HfSnS4, (110) thin film, ~8 Å slab cut parallel to {100} of the cubic parent structure, with O occupying the outermost S sites; HSE06@PBE; valence band maximum below the vacuum level: 6.51 eV
LiNiO2 (lithium nickel oxide) (I41/amd), (001) surface plane, 6.3 Å slab; PBEsol; N(E) within ~0.2 eV of E_F: 0.579 states/eV per atom
alpha′-gallium(III) sulfide (Cc); PBE; a-axis length: 11.44 angstrom; unit-cell parameter b: 6.550 angstrom; cell length c: 7.126 angstrom; theoretical density: 3.423 g/cc; mean nearest-neighbor separation: 2.271 angstrom; β (conventional cell): 121.1 deg; vs observed: a = 11.117, b = 6.404, c = 7.03 Å (powder, X-ray diffraction, on the paper's own axes), density 3.77 g/cm³ (monoclinic, wurtzite superstructure)
(11-20) RbLaCl4 surface (R-3m), 7.6 Å slab; PBE0@PBE; valence band maximum below the vacuum level: 8.48 eV
AlAs (aluminum arsenide), (110) surface plane, 12.0 Å slab; WC; valence band maximum below the vacuum level: 5.32 eV; vs observed: AlAs (F-43m): ionisation energy 6 eV
ferroelectric LiTaO3 (R3c); PBE; bulk modulus K: 123 GPa; vs observed: bulk modulus 126.36 GPa (trigonal, 298 K, Hill average of measured adiabatic single-crystal elastic constants)
ordered Cd0.8Hg0.2Te (Imm2); PET-OMat-S+D3(BJ) (machine-learned potential); average volume per atom: 34.8 Å^3/atom
W2GeSi3 (P4mm); PBE; elastic tensor component C33: 465.9 GPa; elastic tensor component C44: 184.8 GPa; Poisson's ratio (Hill): 0.171; longitudinal sound velocity v_l (polycrystalline): 6.528 km/s; transverse acoustic velocity v_T in polycrystalline form: 4.111 km/s; elastic Debye temperature θ_D: 557.2 K
In2GaAlO6 (P-6m2), neutral In vacancy, 30-atom cell; HSE06; theoretical widest band gap in the vicinity of the Fermi level: 2.522 eV; theoretical gap between the highest occupied and lowest unoccupied levels: 0.202 eV; M_tot per cell: 3 μ_B; largest single-site spin moment (m_max): 0.355 μ_B
WB4 (tungsten tetraboride) (Immm), Ta_W center, +1.5% biaxial strain in the (001) plane, 1/6 doping; MACE-MPA-0 (machine-learned potential); substitution energy: 0.17 eV
CuAl2-type Ta2Ni; optB88-vdW (remark: doubtful: it includes the strain energy of another functional's geometry); formation energy per atom: -0.23 eV/atom
HfZr3O8 (Pmm2), neutral O vacancy (site 2 of 6), 24-atom cell, from the pure elements; PBE; ΔE_f: 5.81 eV
ordered Sn0.5Ge0.5Se2 (P-3m1); vdW-DF (remark: doubtful); N(E) within ~0.4 eV of E_F: 0.201 states/eV per atom
LaScAlGaO6 (R3); PBEsol; G_VRH: 90.08 GPa; polycrystalline Young's modulus (Hill): 231.4 GPa; elastic tensor component C11: 336.6 GPa; elastic tensor component C12: 145.3 GPa; elastic tensor component C13: 96.97 GPa; elastic tensor component C33: 276.9 GPa
ordered Si2Ge0.5Sn0.5C (Cm); PBE; N(E) within ~0.4 eV of E_F: 0.123 states/eV per atom; enthalpy of mixing ΔH_mix from the P3m1 end members Si4Ge3Sn and Si4C3Sn: 105.3 meV per atom
ordered Bi2S0.5Se2.5 (Pm), 2D sheet, 1L nanosheet; PET-OMat-S+D3(BJ) (machine-learned potential); formation energy per atom: -0.34 eV/atom